Calculated properties

[GGA-PBEsol] Heusler Co2GaTi: theoretical band gap = 0.00 eV
[GW (G0W0@HSE06)] rhombohedral palladium lead fluoride (PdPbF6) (No. 148), +2% biaxial strain in the (0001) plane, other dimensions held: theoretical band gap = 5.32 eV
[HSE] monoclinic AsGa4NP2 (No. 8), -1.2% biaxial strain in the (001) plane: theoretical band gap = 0.42 eV
[HSE] V3Mo3Pd2 (R32): theoretical band gap = 0.00 eV
[r²SCAN] triclinic CsF6HHf (No. 1): theoretical band gap = 7.93 eV
[OFR2] cubic copper hafnium nitride (CuHf3N4) (No. 221): theoretical band gap = 0.00 eV
[HSE] Ga2AlPSb2 (Imm2), on the lattice of Ga2AlPAs2: theoretical band gap = 0.95 eV
[rSCAN] trigonal ordered Zr0.5Hf0.5S1.5Te0.5 (No. 156), +1% biaxial strain in the (0001) plane: theoretical band gap = 0.00 eV
[HSE] tetragonal BaNiSn3 intermetallic (No. 107), +1% biaxial strain in the (001) plane: theoretical band gap = 0.00 eV
[SG4] rhombohedral ordered In0.5Ga0.5P0.5Sb0.5 (No. 160), on the lattice of InAlPSb: theoretical band gap = 0.00 eV
[HSE06+D3(BJ)] monoclinic ordered In0.5Ga0.5Se0.75Te0.25 (No. 8), -1% biaxial strain in the (100) plane: theoretical band gap = 1.38 eV
[DD-RSH-CAM] double perovskite Ba2MgO6Te: theoretical band gap = 5.56 eV
[r²SCAN] tetragonal barium lanthanum indium nitride (BaLa2InN) (No. 123): theoretical band gap = 0.00 eV
[HSE] orthorhombic rubidium barium tantalum oxide (RbBa2TaO5) (No. 71), +1.6% biaxial strain in the (010) plane, other dimensions held: theoretical band gap = 4.64 eV
[HSE] tetragonal AgCaGe2Si (No. 107): theoretical band gap = 0.00 eV
[HSE] orthorhombic ordered In0.25Al0.75Sb (No. 25), +1.6% uniaxial strain along [100]: theoretical band gap = 1.36 eV
[HSE] orthorhombic ZrSn intermetallic (No. 63): theoretical band gap = 0.00 eV
[optB88-vdW] N (C2221), at 3 GPa: theoretical band gap = 6.43 eV [experimental value: N2 (Pa-3): optical gap 8.5 eV (film, 6 K, VUV absorption)]
[HSE] tetragonal ScTiIrGa intermetallic (No. 99): theoretical band gap = 0.00 eV
[WC] SrTiF6 (Fm-3m): theoretical band gap = 4.95 eV
[HSEsol+SOC] WMoRuPt (Ama2), on the lattice of NbMoRuPt: theoretical band gap = 0.00 eV
[HSE] wurtzite ZnTe (P63mc), +1.5% biaxial strain in the (10-10) plane, other dimensions held: theoretical band gap = 2.05 eV [experimental value: ZnTe (P63mc): band gap 2.3 eV (nanostructure, micro-photoluminescence of single nanowires at room temperature)]
[HSE] monoclinic ordered Cd0.6Zn0.4Se0.6S0.2Te0.2 (No. 8): theoretical band gap = 1.30 eV
[LDA] rhombohedral nickel platinum selenide (Ni2PtSe6) (No. 148): theoretical band gap = 0.00 eV
[GGA-PBEsol] trigonal strontium gallium antimonide (SrGaSb) (No. 156): theoretical band gap = 0.15 eV
[HSE] rhombohedral BaO3Sb (No. 148): theoretical band gap = 1.65 eV [experimental value: BaO3Sb (breathing-distorted cubic perovskite, Fm-3m): smallest direct gap 2.54 eV (powder, 300 K, diffuse reflectance spectroscopy)]
[DD-r2SCANH] tetragonal cadmium hafnium nitride (CdHfN2) (No. 141): theoretical band gap = 1.69 eV
[LDA] trigonal Pb3SSe2 (No. 164): theoretical band gap = 0.00 eV
[B1WC] KNaCdTe2 (I-4m2): theoretical band gap = 1.81 eV
[OFR2] orthorhombic PdNiAuIn intermetallic (No. 47): theoretical band gap = 0.00 eV
[PBEsol+DMFT] cubic nickel indium carbide (Ni6In2C) (No. 225): theoretical band gap = 0.00 eV
[HSE] rhombohedral sodium strontium lead bromide (Na2SrPbBr6) (No. 146): theoretical band gap = 4.84 eV